In3SbTe6 (R3m) by PBE+D3 => density of states N(E) averaged over approximately EF ± 0.2 eV 0.283 states/eV per atom
fcc Au by r²SCAN => density of states N(E) averaged over approximately EF ± 0.2 eV 0.280 states/eV per atom, mean Fermi velocity ⟨vF⟩ 13.88 10⁵ m/s
ZrSn3S8, sheet by LDA => hole conductivity effective mass (directional harmonic mean) 0.354 m_0
Au3Ag3Sn2 (Pm) by vdW-DF-C09 => calculated energy gap 0.0 eV
Fe (I4/mmm), +1.6% biaxial strain in the (001) plane by PBE => volume per atom 11 Å³/atom [lab value: unstrained Fe (Im-3m): volume 11.73 Å³/atom (diffraction)]
Ca2ZrTiO6 (P4mm) by rigid-ion Morse (force field) => GH 82.40 GPa, isotropic Young's modulus in the Voigt–Reuss–Hill (VRH) scheme 209.7 GPa, polycrystalline Poisson's ratio ν (Hill average) 0.272, polycrystalline longitudinal sound velocity 8.011 km/s, S-wave velocity of the polycrystalline material 4.480 km/s, Debye temperature derived from elastic moduli 635.5 K
Mg2AsBr (R3m) by LDA (remark: doubtful) => GH 8.93 GPa, isotropic Young's modulus in the Voigt–Reuss–Hill (VRH) scheme 24.37 GPa, elastic modulus C11 58.90 GPa, elastic modulus C12 40.53 GPa, elastic modulus C13 13.87 GPa, elastic modulus C33 35.66 GPa
BeCd3S2Se2 (P3m1) by PET-OMAD-S (machine-learned potential) => bulk modulus K 59 GPa
Heusler MnFe2Si, +2.4% uniaxial strain along [111] by PBE => density of states N(E) averaged over approximately EF ± 0.2 eV 1.006 states/eV per atom, mean Fermi velocity ⟨vF⟩ 1.283 10⁵ m/s, spin polarisation in the vicinity of the Fermi level 98.20 %, maximum site-projected spin moment 2.441 μB
PbHgZn6S8 (P3m1) by PET-MAD-S 1.6 (machine-learned potential) => ΔEf -0.8 eV/atom
In (Im-3m) by AM05 => volume per atom 26 Å³/atom [lab value: In (I4/mmm): volume 26.02 Å³/atom (diffraction)]
Cd3Hg3Se2Te4 (P3m1) by PBEsol (remark: without LO-TO splitting) => highest-frequency Γ mode without LO–TO splitting 176 cm-1
Ga2AlSb3 (Imm2) by PBEsol => calculated energy gap 0.4 eV
Co (Fm-3m) by PBE => density of states N(E) averaged over approximately EF ± 0.2 eV 1.181 states/eV per atom, mean Fermi velocity ⟨vF⟩ 3.730 10⁵ m/s, spin polarisation in the vicinity of the Fermi level -73.59 %, GH 104.0 GPa, isotropic Young's modulus in the Voigt–Reuss–Hill (VRH) scheme 269.1 GPa, elastic modulus C11 299.8 GPa [lab value: Young's modulus 199.7 GPa (β (fcc), 298 K), C11 225 GPa (298 K); Co (P63/mmc): shear modulus 75 GPa]
MgCdSSe (Pmm2), +1% uniaxial strain along [010] by PBEsol => calculated smallest valence-to-conduction band gap at the same k-point 1.562 eV
WSi3C4 (P3m1) by optB88-vdW => density of states N(E) averaged over approximately EF ± 0.2 eV 0.293 states/eV per atom
Sn5Ge (Cm) by PBE => calculated energy gap 0.0 eV
Ga3AlO6 (Cm), +3.6% uniaxial strain along [100], other dimensions held by HSE06@PBE => calculated energy gap 4.2 eV [lab value: Al0.5Ga1.5O3 (alloy, monoclinic beta, C2/m): band gap 5.15 eV (film, XPS energy loss onset)]
KNbO2S (P4mm), +4.5% biaxial strain in the (001) plane, other dimensions held by PBE => mean NN distance 2.260 Å, minimum first-shell coordination distance d_min of K 2.896 Å, maximum first-shell bond length around potassium 3.294 Å
Hf2S3Se (P3m1), at 4 GPa by GW (G₀W₀@PBE) => calculated smallest valence-to-conduction band gap at the same k-point 2.057 eV
Co2Pd (I4/mcm) by SCAN => density of states N(E) averaged over approximately EF ± 0.2 eV 1.161 states/eV per atom, spin polarisation in the vicinity of the Fermi level -78.84 %, maximum site-projected spin moment 2.084 μB
Ge3Si3N8 (Pm), -1% uniaxial strain along [001] by PBE0@PBE => calculated energy gap 5.6 eV
BaSrZr2O6 (P4/mmm), +0.8% uniaxial strain along [100] by PBEsol => c 8.301 Å, mass density 5.788 g/cm3, mean NN distance 2.244 Å, minimum first-shell coordination distance d_min of O 2.049 Å, maximum first-shell bond length around oxygen 2.101 Å, mean strain normal to the load axis -0.152 %
InGa2SbAs2 (P3m1) by PBEsol => bulk modulus K 57 GPa